r2SCAN+rVV10 run on monoclinic AuPd2CsS4 (space group C2/m) finished: volume = 26.6 Å³ per atom
r²SCAN run on monoclinic Mo3WO12 (space group Cm) finished: volume = 13.0 Å³ per atom
r2SCAN+rVV10 run on Mn2OSe (space group P-4m2) finished: volume = 16.9 Å³ per atom
GGA-PBE run on trigonal SnGaCaH (space group P3m1) finished: volume = 20.7 Å³ per atom [experimental value: volume 20.68 Å³/atom (diffraction)]
r²SCAN run on cubic LaCa3N3 (space group Pm-3m) finished: volume = 18.6 Å³ per atom
r2SCAN+U run on gamma-V2LiO5 finished: volume = 11.6 Å³ per atom [experimental value: volume 11.66 Å³/atom (diffraction)]
r²SCAN run on orthorhombic Ru8B7P (space group Pmm2) finished: volume = 10.5 Å³ per atom
r2SCAN+U run on rhombohedral lithium chromium oxide (LiCrO2) (space group R3m) finished: volume = 8.8 Å³ per atom [experimental value: LiCrO2 (R-3m): volume 8.76 Å³/atom (diffraction)]
r2SCAN+U run on PbBiFeTiO6 (space group Imm2) finished: volume = 13.4 Å³ per atom
r²SCAN run on monoclinic VFeMnO5 (space group C2/c) finished: volume = 12.3 Å³ per atom
GGA-PBE run on monoclinic K7AsTe2 (space group C2/m) finished: volume = 48.6 Å³ per atom
r2SCAN+rVV10 run on monoclinic ZnK2SiS4 (space group C2) finished: volume = 25.2 Å³ per atom
r²SCAN run on monoclinic PtCs4CN2 (space group C2/m), no spin finished: volume = 34.5 Å³ per atom
r²SCAN run on cubic SnCuLi2 (space group F-43m) finished: volume = 15.3 Å³ per atom [experimental value: volume 15.49 Å³/atom (diffraction)]
r²SCAN run on tetragonal Al3AuCe (space group I4mm) finished: volume = 20.4 Å³ per atom
optB86b-vdW run on WO2Br2 (space group Cc) finished: volume = 22.5 Å³ per atom
r2SCAN+rVV10 run on monoclinic In5NaSe5S3 (space group Cm) finished: volume = 28.6 Å³ per atom
r2SCAN+rVV10 run on Cu2BrCl (space group P4/nmm) finished: volume = 19.9 Å³ per atom
HSEsol run on tetragonal AgCsBrCl2 (space group I4/mmm) finished: volume = 29.5 Å³ per atom
GGA-PBE run on ScAlN2 (space group R-3m) finished: volume = 10.0 Å³ per atom
r²SCAN run on orthorhombic Ta2Hf4O13 (space group Ima2) finished: volume = 10.5 Å³ per atom
r²SCAN run on AgSbN2F6 (space group P-1) finished: volume = 15.9 Å³ per atom
r²SCAN run on SrPtAl (space group Pnma) finished: volume = 22.8 Å³ per atom
HSE run on monoclinic HgAg2O2 (space group C2/c) finished: volume = 19.2 Å³ per atom [experimental value: HgAg2O2 (P43212): volume 16.05 Å³/atom (diffraction)]